trigonal zinc platinum fluoride (ZnPtF6) in P-31c, No. 163 / SevenNet-0 (machine-learned potential) / atomic volume 12.9 A^3/atom [experiment: ZnPtF6 (R-3): volume = 12.37 Å³/atom (diffraction)]
W3S2Se4 in P3m1 / rev-vdW-DF2 / atomic volume 20.3 A^3/atom
InAl2C in P63/mmc / vdW-DF-C09 / atomic volume 15.0 A^3/atom
monoclinic magnesium cadmium zinc sulfide (Mg2CdZnS4) in Cm, No. 8, at 1.5 GPa / CHGNet 0.3.0 (machine-learned potential) / atomic volume 22.5 A^3/atom
hexagonal chromium tungsten boride (CrWB4) in P6/mmm, No. 191 / PET-OMat-S (machine-learned potential) / atomic volume 8.2 A^3/atom
orthorhombic SrAu2ZnSn intermetallic in F222, No. 22, F222 order / PET-OMat-S (machine-learned potential) / atomic volume 23.9 A^3/atom
monoclinic CdCu4Ge2S2Se6Zn in Cm, No. 8, at 3 GPa / CHGNet 0.3.0 (machine-learned potential) / atomic volume 21.2 A^3/atom
orthorhombic chromium telluride (CrTe2) in Pnnm, No. 58, -0.5% biaxial strain in the (001) plane / MACE-MPA-0 (machine-learned potential) (remark: not the ground state) / atomic volume 25.6 A^3/atom
NbRu3O8 in C2/m, at 5 GPa / PBEsol / atomic volume 10.5 A^3/atom
triclinic RuCo3NiAg3 intermetallic in P1, No. 1, P1 order with 43% unlike pairs / r²SCAN (remark: doubtful: it relaxed to a cell whose proportions differ from the given one's by over 8%) / atomic volume 13.8 A^3/atom
hexagonal W3Co2Al3 intermetallic in P-62m, No. 189, -1.2% biaxial strain in the (11-20) plane / MACE-MPA-0 (machine-learned potential) / atomic volume 14.1 A^3/atom
trigonal lead mercury telluride (PbHg2Te3) in P-3m1, No. 164 / mBEEF / atomic volume 29.4 A^3/atom